First-principles data

With r²SCAN, we obtain for trigonal Mg2MnAs2 (P-3m1) a net magnetization of 0.00 μB per atom.
With r²SCAN, we obtain for cubic K (Fm-3m) a mean atomic volume of 76.8 Å³/atom. Experiment gives K (Im-3m) a volume of 71.77 Å³/atom (66 K, diffraction).
With r2SCAN+rVV10, we obtain for cubic TlAgTe (P2_13) a volumetric mass density of 8.04 g/cm^3 and a cohesion energy of 2.85 eV atom⁻¹.
With r²SCAN, we obtain for rhombohedral MgCrNb2O6 (R3) a volumetric mass density of 5.50 g/cm^3 and a cohesion energy of 6.09 eV atom⁻¹.
Calculations on tetragonal Ba3InS4Cl (I4/mcm) with r²SCAN yield a net magnetization of 0.00 μB per atom.
With r2SCAN+rVV10, we obtain for FePbAs (P4/nmm) a volumetric mass density of 8.81 g/cm^3, a cohesion energy of 3.64 eV atom⁻¹ and a density of states at the Fermi energy of 0.216 per eV per atom.
With HSE06, we obtain for tetragonal Ag2InAlTe4 (I-4) a theoretical bandgap energy of 1.52 eV.
With PBE, we obtain for hexagonal La5Sb3Br (P6_3/mcm) a net magnetization of 0.00 μB per atom.
With r2SCAN with spin-orbit coupling, we obtain for rhombohedral Sr2AgO2I (R-3m) a spin splitting at the top of the valence band with the r2SCAN meta-GGA of 0.000 meV, a Rashba spin-orbit coupling strength at the top of the valence band in r2SCAN of 0.00 eV Å, a r2SCAN spin splitting at the conduction band minimum of 0.000 meV, a CBM Rashba splitting parameter calculated with r²SCAN of 0.00 eV Å and a r2SCAN VBM valley splitting of 0.000 meV.
With PBE, we obtain for monoclinic Na3Mn4O8 (C2/m) an enthalpy of formation of -1.68 eV atom⁻¹.
With r²SCAN, we obtain for SrNiPt3B (P6/mmm) a largest atomic magnetic moment of 0.76 Bohr magnetons, a saturation magnetic polarisation Js of 0.00 T, a spin polarization ratio at the Fermi energy (absolute value) of 0.0 % and an energy by which FM order is favored over the best competing order of -2 meV per magnetic atom.
With r²SCAN, we obtain for GdPt2HgIn6 (I4/mmm) an enthalpy of formation of -0.56 eV atom⁻¹.